DFT results

Calculations on InAlN2 [P3m1] with LDA yield a volume of 12.6 Å³/atom.

With PBE, we obtain for the (010) PdNiGeSi surface [Pmc2$_1$, no. 26] (12.1 Å thick film) a mean distance to the nearest neighbour of 2.374 Å, a distance between the film's outermost nuclei of 10.79 Å and a shortest distance between two atoms of 2.340 Å.

Calculations on the (110) TiCoBi surface [F$\bar{4}$3m, no. 216] (4.2 Å thick film) with PBEsol yield an electron affinity of 4.08 eV.

Calculations on the (110) Mo$_3$MnAl$_2$ surface [P4mm, no. 99] (4.4 Å thick film) with PBEsol (remark: doubtful) yield a work function of 4.75 eV.

With r2SCAN+rVV10, we obtain for the (001) Pd$_2$Ga surface [Pnma, no. 62] (11.7 Å thick film) a computed band gap of 0.00 eV.

Calculations on Si$_8$GeCSn$_6$ [Cm, no. 8] with PET-MAD-S 1.6 (machine-learned potential) yield a shear modulus (Hill average) of 34.00 GPa, a Young's modulus (Hill average) of 87.37 GPa, a highest zone-centre vibration of the computed cell of 545.2 cm⁻¹, a Poisson's ratio (Hill average) of 0.285, a Vickers hardness (empirical estimate) of 5.134 GPa and a longitudinal speed of sound in a polycrystal of 5.032 km/s.

With PBE, we obtain for Sn$_{As}$ in Sr$_2$CuAsO$_6$ [Fm$\bar{3}$m, no. 225] (1 of 4 replaced) a density of states within about 0.4 eV of the Fermi level of 0.524 states/eV per atom.

With HSE06, we obtain for Ca$_6$MnN$_5$ [P6$_3$/mcm, no. 193] a computed widest gap near the Fermi level of 2.179 eV, a computed gap between filled and empty levels of 2.179 eV and a largest spin moment on one atom of 2.023 μB.

Calculations on Bi$_{Zr}$ (site 2 of 4) in HfZr$_7$N$_8$ [C2/m, no. 12] (1 of 14 replaced) with r2SCAN yield a lattice constant a of 11.29 Å, a lattice constant b of 6.530 Å, a lattice constant c of 5.649 Å, a mean distance from the doped site to its 6 nearest neighbours of 2.404 Å and a change in volume per atom of 2.277 %.

With r2SCAN, we obtain for Zr$_{Hf}$ in HfTiS$_4$ [Cmmm, no. 65] (1 of 4 replaced) a lattice constant a of 8.405 Å, a lattice constant b of 8.464 Å, a lattice constant c of 3.575 Å, a mean distance from the doped site to its 6 nearest neighbours of 2.541 Å and a change in volume per atom of 0.458 %.

With PBE, we obtain for In$_2$AgAu$_5$O$_4$ [Pm, no. 6] (remark: doubtful: the cell and its end members may not have kept one structure) an energy of mixing from InAu3O2 and InAg3O2 in the Pmma structure of -6.236 meV/atom.

Calculations on a 2D sheet of tungstenite (tungsten disulphide) [P6$_3$/mmc, no. 194] (1 monolayer) with PBEsol yield an electron affinity of 3.87 eV. As measured, WS2 (R3m) has an electron affinity of 3.62 eV (film, 1 layer, inverse photoemission with UPS).

With WC, we obtain for HfTi$_3$S$_8$ [Cmmm, no. 65] an energy of formation of -1.45 eV/atom.

With PET-OMat-S (machine-learned potential), we obtain for Al$_3$InPAs$_2$Sb [Amm2, no. 38] a volume of 20.6 Å³/atom.

Calculations on TaNbP$_2$O$_{10}$ [P4mm, no. 99] with PBE yield a bulk modulus of 99 GPa.

With PBE, we obtain for Bi substituting for Si in MoSiC2 [R3m] (1 in 7) (remark: doubtful: the average over energy may be far from the value at the Fermi level itself, and can even change the other way) a density of states within about 0.4 eV of the Fermi level of 0.491 states/eV per atom.

With PBE, we obtain for the (100) surface of CeCo2Si2 [I4/mmm] (3.9 Å film) (remark: doubtful: it includes the strain energy of another functional's geometry) a surface energy of 1.86 J/m2.

With PBE, we obtain for the (110) surface of CuAlTe2 [I-42d] (10.8 Å film) a surface energy of 0.32 J/m2.

Calculations on TiO2 [P42/nmc] with PBEsol yield a highest zone-centre vibration of the computed cell of 751.1 cm⁻¹.

With MACE-MPA-0 (machine-learned potential), we obtain for the (010) surface of ScCoSi [Pnma] (6.0 Å film) a surface energy of 1.97 J/m2.

With LAK, we obtain for the (010) RuNiSi$_2$ surface [Pmn2$_1$, no. 31] (5.5 Å thick film) (remark: doubtful: it includes the strain energy of another functional's geometry) a surface energy of 2.63 J/m2.

With LDA, we obtain for the (110) CsKO surface [F$\bar{4}$3m, no. 216] (4.7 Å thick film) a mean distance to the nearest neighbour of 2.536 Å, a distance between the film's outermost nuclei of 3.044 Å and a shortest distance between two atoms of 2.474 Å.

Calculations on the (11-20) surface of PbGe2C [P-6m2] (9.8 Å film) with PBE yield a mean distance to the nearest neighbour of 2.130 Å, a distance between the film's outermost nuclei of 9.002 Å and a shortest distance between two atoms of 1.900 Å.

Calculations on a sheet of HfZr3Se8 [P-3m1] (3 layers) with PBE+D3(BJ) yield a mean distance to the nearest neighbour of 2.677 Å, a height between the outermost atoms of 15.30 Å and a mean spacing of the layers of 6.056 Å.

With PBE, we obtain for Rh$_2$Al$_5$ [P6$_3$/mmc, no. 194] a density of states within about 0.4 eV of the Fermi level of 0.172 states/eV per atom.

Calculations on SnPN$_3$ [Amm2, no. 38] with PBEsol yield a volume of 13.8 Å³/atom.

Calculations on a 2D sheet of MgZnAsCl [P3m1, no. 156] (1 monolayer) with PBE+D3(BJ) yield an energy of formation of -0.62 eV/atom.

Calculations on Li$_{Cu}$ in GeCu$_2$O$_4$ [Fddd, no. 70] (1 of 8 replaced) with PBE+D3(BJ)+U (remark: doubtful) yield a computed widest gap near the Fermi level of 0.622 eV.

With AM05, we obtain for AlI$_3$O$_9$ [P6$_3$, no. 173] a computed band gap of 3.51 eV.

With PBE0@PBE, we obtain for a sheet of CaH2O2 [P-3m1] (3 layers) a computed smallest direct gap of 6.065 eV.

Calculations on In$_{Si}$ (site 3 of 4) in HfZrTi$_2$Si$_4$ [Pm, no. 6] (x_In = 12.5%) with PBE yield a lattice constant a of 5.230 Å, a lattice constant b of 3.789 Å, a lattice constant c of 6.820 Å, a mean distance from the doped site to its 9 nearest neighbours of 2.805 Å and a change in volume per atom of 4.285 %.

Calculations on I substituting for Se in SnGeSeTe [R3m] (14.3% I) with PBEsol yield a lattice constant a of 4.175 Å, a lattice constant c of 21.63 Å, a mean distance from the doped site to its 6 nearest neighbours of 3.176 Å and a change in volume per atom of 3.774 %.